Crystal	Space group	Functional	Remark	Result	lab value
LiScMg₂Sn₂	P4̄m2, no. 115	r2SCAN	without LO-TO splitting	ω_max(Γ) 306 cm⁻¹	-
LaCl	P6₃/mmc, no. 194	r2SCAN	-	electrical resistivity of a square nanowire 8 nm wide at 300 K (r2SCAN) 22.8 uOhm cm	-
HgTaO₃	P3̄1m, no. 162	r²SCAN+D4	-	theoretical band-gap energy 2.5 eV	-
Br4Cl3F	Amm2	HSE06	-	theoretical direct band gap 2.87 eV	-
LiGe2N3	Cmc21	r2SCAN	-	theoretical band-gap energy 1.1 eV	band gap 3.9 eV (powder, diffuse reflectance)
PtGa	Pnma	PBEsol	-	electron-phonon resistivity at 300 K 12 uOhm cm	-
Lu₄C₃	I4̄3d, no. 220	r2SCAN	-	magnetization M 0.0 μB per atom	-
chalcopyrite-type LiPN₂	-	r2SCAN	-	volumetric mass density 2.95 g/cm3; energy relative to competing phases -212 meV atom⁻¹; crystal binding energy relative to isolated atoms 4.60 eV/atom	-
arsenopyrite-type RuSbTe	-	r2SCAN	-	formation enthalpy -0.4 eV/atom	-
PbPtO2	Imma	HSE06	-	theoretical band-gap energy 0.9 eV	-
Ge₂P₂S₆	P2₁/c, no. 14	r²SCAN+D4	-	volumetric mass density 2.92 g/cm3; energy relative to competing phases 27 meV atom⁻¹	-
KSi₂BO₆	I4₁/a, no. 88	r²SCAN, of the electrons alone, at long wavelengths	-	n 1.559; birefringence 0.003	KSi2BO6 (P212121): refractive index 1.563 (at 589 nm, middle principal value, immersion)
NaVO₃	R3m, no. 160	r2SCAN	without LO-TO splitting	ω_max(Γ) 799 cm⁻¹	-
RbSnSb	P6₃mc, no. 186	r2SCAN	-	formation enthalpy -0.4 eV/atom	-
Rh₃InN	Pm3̄m, no. 221	r2SCAN	-	cell volume per atom 14 Å^3/atom	-
SrMg₂P₂	P3̄m1, no. 164	HSE06	-	theoretical direct band gap 2.99 eV	-